First-principles data

With CHGNet 0.3.0 (machine-learned potential), we obtain for Fe2Ni [P-3m1, trigonal] (-2.4% (0001) biaxial strain) an atomic volume of 11.0 Å^3/atom. Calculations on Ti3GeO8 [P3m1, trigonal] (-1% (11-20) biaxial strain) with rigid-ion Morse (force field) yield an atomic volume of 22.4 Å^3/atom. With PET-OMAD-S (machine-learned potential), we obtain for WPO5 [Pnma, orthorhombic] (+0.5% (001) biaxial strain) an atomic volume of 14.3 Å^3/atom. Experiment gives unstrained WPO5 (Pna21) a volume of 13.67 Å³/atom (diffraction). Calculations on Sr2TiHfO6 [Amm2, orthorhombic] (+2% (001) biaxial strain) with DFT-PBE yield an atomic volume of 13.8 Å^3/atom. Calculations on perovskite potassium trifluoromagnesate [Pm-3m, cubic] (+3% (001) biaxial strain) with PET-OMAD-S (machine-learned potential) yield an atomic volume of 13.3 Å^3/atom. When unstrained KMgF3 (Pm-3m) is measured, the volume is 12.70 Å³/atom (diffraction). With DFT-PBE, we obtain for Ge2C [Imma] an atomic volume of 16.2 Å^3/atom. Calculations on Cu3Bi2PS6 [P-3m1, trigonal] with DFT-PBEsol yield an atomic volume of 17.8 Å^3/atom. With rev-vdW-DF2, we obtain for cadmium difluoride (CdF2) [Pnnm, orthorhombic] (remark: doubtful) an atomic volume of 15.5 Å^3/atom. In the lab, CdF2 (Fm-3m) shows a volume of 13.03 Å³/atom (diffraction). With DFT (r2SCAN), we obtain for cubic niobium(III) nitride an atomic volume of 10.7 Å^3/atom. Experimentally, NbN (Fm-3m) has a volume of 10.57 Å³/atom (diffraction). With DFT-PBEsol, we obtain for zinc-blende germanium carbide (-1.5% (110) biaxial strain) an atomic volume of 11.6 Å^3/atom. Calculations on InAuP2O6 [C2, monoclinic] with MACE-MPA-0+D3(BJ) (machine-learned potential) yield an atomic volume of 14.6 Å^3/atom. Calculations on CaLaSn6 [P4/mmm, tetragonal] (-2% (110) biaxial strain) with DFT-PBEsol yield an atomic volume of 25.5 Å^3/atom.